Within PBEsol, Ti2CoP [Amm2] is found to have a K$_{0}$ of 181 GPa.
Within r2SCAN, SrPdZn$_{2}$ [R3m] is found to have a volume of 22.5 Å^3/atom.
TiMo$_{3}$CN$_{3}$ [P3m1] was studied in r2SCAN, where its formation enthalpy equals -0.72 eV/atom.
Within PBEsol, Mg$_{4}$Cu$_{2}$In [R$\bar{3}$m] (remark: without LO-TO splitting) is found to have a highest phonon wavenumber at q = 0 (without LO–TO splitting) of 273 cm-1.
Within PET-MAD-S 1.6 (machine-learned potential), In$_{2}$GaAl$_{2}$P$_{5}$ [I$\bar{4}$m2] is found to have a lowest optical-branch frequency at the BZ center (negative for an imaginary mode) of 59.77 cm-1, a lattice thermal conductivity (κ$_{xx}$ + κ$_{yy}$ + κ$_{zz}$)/3 at 300 K of 29.67 W/(m K), a lattice thermal conductivity κ$_{⊥}$ (normal to c) at 300 K of 36.12 W/(m K) and a mean phonon thermal conductivity κ$_{ph}$ at 300 K, excluding phonon-isotope scattering of 29.96 W/(m K).
Y$_{2}$In$_{2}$SeS$_{5}$ [Cm] was studied in HSE06+D3(BJ), where its computed VBM–CBM gap equals 1.67 eV.
LiCuZnSnS$_{2}$Se$_{2}$ [P1] was studied in optB88-vdW, where its conduction-band effective mass equals 0.11 m₀.
KSeO$_{4}$ [P$\bar{1}$] was studied in r2SCAN, where its lowest optical-branch frequency at the BZ center (negative for an imaginary mode) equals 59.82 cm-1.
Cu$_{2}$Au [Cmcm] was studied in MACE-MPA-0 (machine-learned potential), where its formation enthalpy equals -0.02 eV/atom.
Within PBEsol, BaRhAsO$_{6}$ [P312] (lattice parameters set to BaRhSbO$_{6}$ values) is found to have a magnetic moment of 0.22 μ_B/atom.
La4Au3Li [P4/mmm] was studied in vdW-DF3-opt1, where its volume equals 26.5 Å^3/atom.
Mo$_{3}$Cr [Immm] was studied in HISS, where its computed VBM–CBM gap equals 0.00 eV.
Experiment gives Cu2ZnSnS4 (I-4) a highest zone-centre phonon of 352 cm⁻¹ (single crystal, polarised Raman scattering). Cu2ZnSnS4 [I-4] was studied in HSE06 (remark: without LO-TO splitting), where its highest phonon wavenumber at q = 0 (without LO–TO splitting) equals 354 cm-1.
Within r2SCAN, TiVCo$_{2}$Bi$_{2}$ [P$\bar{4}$m2] (remark: doubtful; without LO-TO splitting) is found to have a highest phonon wavenumber at q = 0 (without LO–TO splitting) of 249 cm-1.
Within PBEsol, Al$_{5}$N$_{2}$As$_{3}$ [I$\bar{4}$m2] is found to have a lowest optical-branch frequency at the BZ center (negative for an imaginary mode) of 66.62 cm-1.
In the lab, unstrained MoSe2 (P63/mmc) shows a smallest direct gap of 1.54 eV (spectroscopic ellipsometry). Within HSE06+D3(BJ), 3R-MoSe$_{2}$ (-0.8% [0001] uniaxial strain) is found to have a computed E$_{g}$^dir of 1.907 eV.